Calculated properties

Q: What does rVV10 give for HfSSe3Ti (P3m1)?
A: The density of states within about 0.4 eV of the Fermi level is 0.342 states/eV per atom.

Task: estimate the LDA result for the Br_I defect in AgI2Rb (I-4m2) (substitution level 1/18).
Answer: calculated widest gap near the Fermi level 2.008 eV and calculated gap between filled and empty levels 2.008 eV

Q: What does HSE06 give for the Te_As defect (next to 4 Ga) in As2Ga3In2Sb3 (Cm) (substitution level 1/6)?
A: The calculated widest gap near the Fermi level is 0.242 eV and the calculated gap between filled and empty levels is 0.000 eV.

Q: What does HSE06 give for AlAs3Ga6P4 (Imm2)?
A: The calculated widest gap near the Fermi level is 2.040 eV and the calculated gap between filled and empty levels is 2.040 eV.

Q: What does HSE06 give for the (110) face of Pb2Se3Tl2 (C2/m) (8.2 Å thick)?
A: The electron affinity is 3.07 eV.

Q: What does PBEsol give for Ga substituting for Au in Ba5Rh2Au (Fmmm) (1 in 4)?
A: The density of states within about 0.4 eV of the Fermi level is 0.661 states/eV per atom.

Q: What does r2SCAN give for the (100) surface of GaAl4P2As3 (Imm2) (4.0 Å film)?
A: The electron affinity is 3.61 eV.

Q: What does PET-MAD-S 1.6 (machine-learned potential) give for the (001) face of As2La (P21/c) (15.2 Å thick)?
A: The surface energy is 1.00 J/m².

Q: What does PBEsol give for FMnO3Sr2 (P4/nmm) (remark: not the ground state)?
A: The transverse speed of sound in a polycrystal is 3.067 km/s and the elastic Debye temperature is 428.4 K.

In the lab, BeO (wurtzite, P63mc) shows a band gap of 10.6 eV.
Q: What does GW (G0W0@r2SCAN) give for BeO (Pm-3n)?
A: The calculated widest gap near the Fermi level is 7.899 eV and the calculated gap between filled and empty levels is 7.899 eV.

Task: estimate the PBEsol result for Cs2K2O4Os (C2/m).
Answer: largest spin moment on one atom 0.894 μB

Task: estimate the r2SCAN result for the neutral Ti_Zr defect in a sheet of Te6TiZr2 (27 atoms per supercell, pure elements as reference).
Answer: defect formation energy 0.76 eV